DFT results

r²SCAN gives PtAu [P4/mmm] a bulk modulus K of 207 GPa.

AM05 gives a slab model of the (010) surface of titanium silicide TiSi (slab thickness of about 7 Å) a density of electronic states g(E) within roughly 0.2 eV on either side of the Fermi level of 0.680 states/eV per atom.

MACE-MPA-0 (machine-learned potential) gives the niobium titanium nitride NbTiN2 [P4/mmm, No. 123] a volume per atom of 10.3 Å^3/atom.

PBE+D3 predicts that the gallium lutetium indium oxide GaLu2InO6 [R3, No. 146] has a calculated Eg of 2.51 eV.

HSE06@PBE predicts that the osmium tin oxide Os3Sn15O14 [Cm, No. 8] has a calculated largest Eg near the Fermi energy of 2.390 eV and a calculated energy of the lowest unoccupied state relative to the highest occupied state of 2.390 eV.

LDA predicts that the cubic KBH4 (110) surface [F-43m, No. 216] (7.1 Å slab) has an ionization potential of 6.36 eV.

GGA-PBE gives the MnP-type WP (100) surface [Pnma, No. 62] (11.5 Å slab) an avg. NN distance rNN of 2.461 Å, a film thickness t from the outermost nuclear positions of 10.37 Å and a minimum interatomic distance of 2.426 Å.

MS2 predicts that the zinc blende HgTe (110) surface (6.9 Å slab) has an ionization potential of 4.98 eV. Experiment gives HgTe (F-43m) an ionisation energy of 5.5 eV (photoelectric threshold).

GGA-PBEsol predicts that the (010) surface of TiAl [C2/m] (13.2 Å film) has a surface formation energy of 2.04 J/m².

GGA-PBEsol gives ordered Sc0.5Al0.5N [P-4m2, No. 115] a calculated largest Eg near the Fermi energy of 2.111 eV and a calculated energy of the lowest unoccupied state relative to the highest occupied state of 2.111 eV.

LDA predicts that diamond-cubic Ge [Fd-3m] has a volume per atom of 22.6 Å^3/atom. In experiments on Ge (Fd-3m), the volume is 22.64 Å³/atom (298 K, diffraction).

PW91 predicts that substitutional Ag on the Au site in AuLi3 intermetallic [Fm-3m, No. 225] (1-in-8 replacement) has a density of electronic states g(E) within roughly 0.4 eV on either side of the Fermi level of 0.339 states/eV per atom.

LDA predicts that the ordered Ge0.2Si0.8 (100) surface [C2/m, No. 12] (H-capped slab of thickness 11.3 Å) has an ionization potential of 4.80 eV.

GGA-PBEsol predicts that Pd2GeSi [Pmn21] has an E_f of -0.56 eV per atom.

GGA-PBEsol gives ScTaO4 [Cmmm] (under -3% of biaxial strain in the (100) plane ({110} on the underlying tetragonal axes)) a lattice constant a of 6.646 Å, a b lattice parameter of 6.734 Å and a c-axis length of 3.019 Å.

SCAN gives the platinum gold tin germanide PtAuSn3Ge5 [P1, No. 1] (remark: doubtful: it includes the strain energy of another functional's geometry) an E_f of -0.07 eV per atom.

PBE+rVV10L gives the face-centered cubic Pd (110) surface (6.9 Å slab) (remark: doubtful: it includes the strain energy of another functional's geometry) a surface formation energy of 1.96 J/m². As measured, Pd (fcc, Fm-3m) has a mean surface energy of 2.1 J/m².

bond-order (force field) predicts that the zinc telluride ZnTe [F-43m, No. 216] has a volume per atom of 27.4 Å^3/atom. In experiments on it, the volume is 28.08 Å³/atom (diffraction).

GGA-PBE gives the GeSiN2O (100) surface [P2_1, No. 4] (14.5 Å slab) an ionization potential of 6.76 eV.

PET-OMat-S (machine-learned potential) predicts that a neutral Al-on-Sc antisite defect in Sc2Ta2Al3 intermetallic [Cmmm, No. 65] (28-atom supercell, elemental reference states) has a defect formation energy of 0.58 eV.

GGA-PBE predicts that the manganese telluride MnTe2 [Pa-3, No. 205] (remark: doubtful) has a volume per atom of 24.5 Å^3/atom. Experiment gives it a volume of 27.89 Å³/atom (diffraction).

GGA-PBE predicts that the (10-10) surface of 1T-NiTe2 [P-3m1] (10.0 Å film) has a density of electronic states g(E) within roughly 0.2 eV on either side of the Fermi level of 0.575 states/eV per atom.

PBE+D3(BJ) gives a two-dimensional structure of TaSeS [R3m, No. 160] (1 layer thick) an energy of cleavage of 0.54 J/m².

GGA-PBE predicts that the (100) face of Ni3Fe intermetallic [I4/mmm, No. 139] (3.5 Å slab) has a WF of 4.72 eV.